Crystal  Space group  Case  Functional  Remark  Result  measured
KLi2Sb  Fm-3m  -  r2SCAN+rVV10  -  V/N 23.0 Å³ per atom  -
GaBP2  I-42d  -  r2SCAN+rVV10  -  ΔE_f -0.38 eV/atom  -
YSnI5  C2/m  (041)-oriented surface  r²SCAN  -  E_surf 0.08 J/m2  -
Pt5ZnSe  P4/mmm  -  r²SCAN  -  G-modulus 49 GPa; modulus of elasticity in tension 136 GPa  -
WSi  P4/nmm  dilute As impurity  r²SCAN  -  solution energy of As 0.35 eV; dissolution energy of arsenic at saturation 0.51 eV; volume change per As solute atom 2.7 Å^3; excess of the dissolution enthalpy at saturation over its element-referenced value 0.16 eV  -
ZnIn2SiAs4  I-4  -  r²SCAN  -  incompressibility 66 GPa  -
Zn2As2O7  C2/c  -  r2SCAN, at 300 K with vibrations  -  phonon-corrected volume V at room temperature from the r2SCAN meta-GGA 12.36 Å³ per atom  volume 12.13 Å³/atom (240 K, diffraction)
Sr5Cr2N6  C2/c  -  r²SCAN  -  G-modulus 40 GPa; modulus of elasticity in tension 104 GPa  -
B2 MnNi  Pm-3m  -  the RPA on formation and cohesion (on r2SCAN's orbitals)  from α-Mn  E_f (RPA) -0.19 eV/atom  -
full-Heusler ScAu2Al  -  -  DFT-LDA  -  net spin moment 0.00 Bohr magnetons per atom  -
Rh5Bi8  C2/m  -  r2SCAN+rVV10  -  net spin moment 0.00 Bohr magnetons per atom  -
RbAcSiO4  Pnma  (210)-oriented surface  r²SCAN  on (210), next to Ac and O  energy barrier for dissociating gaseous H2 on the surface (r²SCAN) 0.42 eV; ΔE‡_diss(H2*, r²SCAN) 0.53 eV; E_TS for H2 dissociation in r2SCAN 0.42 eV  -
SrSiP2  I-42d  (110)-oriented surface  r²SCAN  -  IP 4.33 eV  -
Mg2PdO4  Cm  -  r²SCAN  -  net spin moment 0.00 Bohr magnetons per atom  -
full-Heusler Fe2TaAl  Fm-3m  neutral iron monovacancy, Fe-rich conditions  r²SCAN  -  formation energy 1.92 eV  -
In4Se3S3  I41md  -  r2SCAN+rVV10  -  incompressibility 54 GPa  -